First-principles data

Compound  Symmetry  Case  Theory  Remark  Result  measured
O5Ra2Sc2  No. 123  -  r²SCAN  -  ΔE_f -3.30 eV/atom  -
Mo2O11P2  No. 11  -  HSE  -  theoretical band gap E_g 3.58 eV  -
La2Ru  No. 58  (011) surface plane  GGA-PBE  perhaps lowered by a distortion  surface energy γ 0.72 J m⁻²  -
CuISe3  No. 53  -  r²SCAN+rVV10  -  cell volume per atom 26.6 Å³ per atom  CuISe3 (R-3m): volume = 27.06 Å³/atom (diffraction)
TiN (B1) under conditions of nitrogen richness 0.4  -  -  PBE surface energies in the Wulff construction  -  proportion of {100} facets 100 %  -
FeMn2NbO6  No. 146  -  r²SCAN+U  -  cell volume per atom 11.2 Å³ per atom  -
Bi2Ga4NiPa2  No. 139  -  r²SCAN  -  density ρ 10.04 g/cm³; energy relative to competing phases 75 meV atom⁻¹; cohesive energy E_c 4.03 eV/atom; D(E_F) 0.56 per eV per atom  -
Zr Σ7(21-30) with Au and Cu  -  -  GGA-PBE  -  grain boundary formation energy -0.043 J m⁻²; mean solute segregation energy -0.843 eV per solute; segregation energy ΔE_seg for the least favourably bound solute atom -0.865 eV; grain boundary excess volume per unit area 0.735 Å  -
CdO2S5W2  No. 5  -  r²SCAN+D4  -  net spin moment 0.00 Bohr magnetons per atom  -
tetragonal dibarium magnesium disilicate  -  -  r²SCAN  -  density ρ 4.24 g/cm³; energy relative to competing phases -18 meV atom⁻¹; cohesive energy E_c 6.14 eV/atom  Ba2MgSi2O7 (phase not stated): density = 4.26 g/cm³ (Eu-doped)
cubic plumbous fluoride  -  -  r²SCAN+rVV10  -  density ρ 7.96 g/cm³; energy relative to competing phases 13 meV atom⁻¹; cohesive energy E_c 4.20 eV/atom  density = 7.79 g/cm³ (fluorite, single crystal, 300 K, X-ray density); PbF2 (PbCl2 type, Pnma): cohesive energy = 244.2 kcal/mol
Ge: the Ge(001) surface with 3 O and 2 H added, structure a63769  -  -  r²SCAN  -  E − E_initial -2.87 eV  -
TlPbLaF6  Cmcm  -  r²SCAN  -  ΔE_f -3.24 eV/atom  -
KO4RbW  No. 12  -  r²SCAN  -  ΔE_f -2.37 eV/atom  -
CsGeRu  No. 129  -  GGA-PBE  -  density ρ 4.32 g/cm³; cohesive energy E_c 3.80 eV/atom; D(E_F) 0.65 per eV per atom  -
1.4-µm-thick AlGa3As3P layer doped at 1 × 10¹⁵ cm⁻³  -  -  VASP (PBE)  -  reverse breakdown voltage 46.6 V; log10 of the tunneling current at the breakdown voltage -9.02 A/cm²; electron threshold energy for impact ionization 2.52 eV  -